Simulation summary

We ran r²SCAN+U+rVV10 on distrontium cuprate [Immm] and found that its ΔHf is -2.39 eV atom⁻¹.
When CaMgSi2N4 [I-4] is calculated with r2SCAN meta-GGA, the ΔHf is -1.33 eV atom⁻¹.
We ran r2SCAN meta-GGA on α-FeB2O4 and found that its ΔHf is -2.17 eV atom⁻¹.
We ran DFT (PBEsol) on IrGe [Pnma] and found that its ΔHf is -0.33 eV atom⁻¹. As measured, it has a formation enthalpy of -66.2 kJ/mol (by direct synthesis calorimetry).
We ran r2SCAN meta-GGA on Mg2CdZnSe4 [I-42m] and found that its ΔHf is -1.13 eV atom⁻¹.
We ran HSE06 hybrid DFT on Ba3Ga3SbSi2O14 [P321] and found that its ΔHf is -2.55 eV atom⁻¹.
When Sc2Ni3IrGe4 [P4mm] is calculated with r2SCAN meta-GGA, the ΔHf is -0.59 eV atom⁻¹.
When Gd3InMo6O24 [P1] is calculated with r2SCAN meta-GGA, the ΔHf is -2.52 eV atom⁻¹.
We ran r2SCAN meta-GGA on LuAgSn [P-62m] and found that its ΔHf is -0.53 eV atom⁻¹.
When Y5Ge3N [P63/mcm] is calculated with r²SCAN+rVV10, the ΔHf is -1.24 eV atom⁻¹.
When Ba3SrSb2O9 [P-1] is calculated with r2SCAN meta-GGA, the ΔHf is -2.54 eV atom⁻¹.
We ran DFT-LDA on LaPd6Si4 [P-6m2] and found that its ΔHf is -0.87 eV atom⁻¹.
When ScF3 [P6/mmm] is calculated with r2SCAN meta-GGA, the ΔHf is -4.25 eV atom⁻¹. Experiment gives ScF3 (Pm-3m) a formation enthalpy of -1612 kJ/mol.
When Nb5Ge [Cmmm] is calculated with BEEF-vdW, the ΔHf is -0.14 eV atom⁻¹.
When Sc2PtSi [P21/m] is calculated with r2SCAN meta-GGA, the ΔHf is -1.10 eV atom⁻¹.
When molybdenum ditelluride [P63/mmc] is calculated with HSE06+D3, the ΔHf is -0.34 eV atom⁻¹. As measured, MoTe2 (P21/m) has a formation enthalpy of -84 kJ/mol (powder, 298.15 K, quoted from O'Hare and Hope).